First-principles data

formula, symmetry, system, observed, functional, remark, result
Cd5MgSe4Te2, P3m1, "+1.6% strain along [11-20], no Poisson relaxation", -, HSE, -, ⟨dNN⟩ 2.691 Å; distance from selenium to the closest atom in its first coordination shell 2.586 Å; longest Se bond length in the first coordination shell 2.707 Å
Ag4Co3IrTe8, R-3m, -, -, r2SCAN+rVV10, -, E_f -0.03 eV per atom
Zr6O3N, R3, -, -, GGA-PBEsol, -, average volume per atom 14.1 A^3/atom
Ti5N4, I4/m, -, -, GGA-PBEsol, -, average volume per atom 10.3 A^3/atom
Cu3AsS4, P-43m, -1.6% biaxial strain parallel to (001), -, MACE-MPA-0 (machine-learned potential), -, elastic strain energy 1.804 meV/atom; ⟨σ∥⟩ (tension positive) -0.965 GPa
C10H10Cl4N2Pt, C2/m, pressurized to 1.5 GPa, "C10H10Cl4N2Pt (C2/m): b = 11.695 Å (single crystal, 173 K, single-crystal X-ray diffraction, on the paper's own axes)", r2SCAN+D3(BJ), -, unit-cell parameter a 9.825 Å; b lattice parameter 11.50 Å; c-axis lattice parameter 6.651 Å; density ρ 2.839 g/cc; ⟨dNN⟩ 1.321 Å; distance from carbon to the closest atom in its first coordination shell 1.077 Å
TiCo5, F-43m, on the lattice of HfCo5, -, GGA-PBEsol, doubtful, C44 95.47 GPa; highest spin magnetic moment among all atomic sites 1.706 μB; ν (Hill average) 0.287; polycrystalline longitudinal sound velocity 5.969 km s⁻¹; shear sound speed (polycrystalline) 3.262 km s⁻¹; Debye temperature ΘD from the average sound velocity 473.1 K
C5H5NSe3, P-1, -, -, r2SCAN+D3(BJ), without LO-TO splitting, highest optical phonon frequency at Γ 3156 1/cm
ferrous pyrophosphate, C2/m, +1% [010] uniaxial strain, -, PBEsol+DMFT, -, maximum PM-phase persistent d-shell moment 3.876 μB; largest unscreened (instantaneous) d-shell local moment 3.893 μB
SrCaLa2Ag2Te6, Pm, -, -, AM05, doubtful: it includes the strain energy of another functional's geometry, E_f -1.24 eV per atom
RaCrS2, P4/nmm, -, -, GGA-PBEsol, -, net spin moment 0.99 μB per atom
Cd5Mg2Se2Te5, R3m, -, -, r²SCAN, -, average electron effective mass 0.15 m0